DFT results

| Crystal | Space group | System | experiment | Functional | Remark | Result |
|---|---|---|---|---|---|---|
| HfTaTi2O8 | P-4m2, tetragonal | - | - | PBE | - | largest local magnetic moment (spin contribution) 0.432 μ_B |
| B2 ScAg | Pm-3m | - | - | PBE | - | C44 43.20 GPa; ν (Hill average) 0.345; polycrystalline longitudinal sound velocity 4.364 km s⁻¹; shear sound speed (polycrystalline) 2.125 km s⁻¹; Debye characteristic temperature from elastic data 260.5 K |
| ordered Sc0.5In0.5N | Fd-3m, cubic | - | - | MACE-MPA-0+D3(BJ) (machine-learned potential) | - | shear sound speed (polycrystalline) 4.157 km s⁻¹; Debye characteristic temperature from elastic data 602.2 K |
| Ag4V2O7 | P-3m1, trigonal | - | - | PBE | - | theoretical density 4.766 g/cm^3; average nearest-neighbor distance ⟨d_NN⟩ 1.913 Å; lattice parameter a 5.827 Å; lattice constant c 7.646 Å; average distance from the Ag site to the atoms in its nearest-neighbour shell 2.767 Å |
| MgZnO2 | Pmmn | -1% biaxial strain in the (010) plane | MgZnO2 (alloy, P63mc): band gap 4.5 eV (film) | PBEsol | - | calculated E_gap 2.44 eV |
| Gd2TiN3 | Immm, orthorhombic | - | - | SevenNet-0 (machine-learned potential) | - | average volume per atom 13.3 Å^3/atom |
| ordered MoS1.5Se0.5 | P-3m1, trigonal | +4.5% shear deformation between [1-100] and [11-20] | - | MACE-MPA-0+D3(BJ) (machine-learned potential) | - | energy difference ΔE with respect to the unstrained lattice 12.13 meV atom⁻¹; shear stress 4.668 GPa |
| Mn3ZnN | Pm-3m, cubic | -3% isotropic strain within the (001) plane | - | PBEsol | - | magnetization M 0.73 μB/atom |
| ordered ReS1.5Se0.5 | P3m1, trigonal | - | - | LDA | - | ΔH_f -0.50 eV per atom |
| CoZn2O3 | Cmc21, orthorhombic | spin-unpolarized | - | PBE | - | electronic density of states near the Fermi level (within about 0.4 eV) 0.498 states/eV per atom; energy difference ΔE relative to the calculation started from ferromagnetic (FM) order 697.0 meV per Co atom |
| ordered W0.5Mo0.5N | Pmm2, orthorhombic | under uniaxial strain of +0.75% in the [010] direction | - | SevenNet-l3i5 (machine-learned potential) | - | energy difference ΔE with respect to the unstrained lattice 0.741 meV atom⁻¹; uniaxial tensile stress (negative in compression) 3.034 GPa |
| MnTe | P63/mmc | +2% biaxial strain in the (0001) plane, other dimensions held | - | SevenNet-l3i5 (machine-learned potential) | doubtful: it relaxed to a cell whose proportions differ from the given one's by over 8% | energy difference ΔE with respect to the unstrained lattice 7.271 meV atom⁻¹; half-trace of the in-plane stress tensor (compression negative) 2.508 GPa |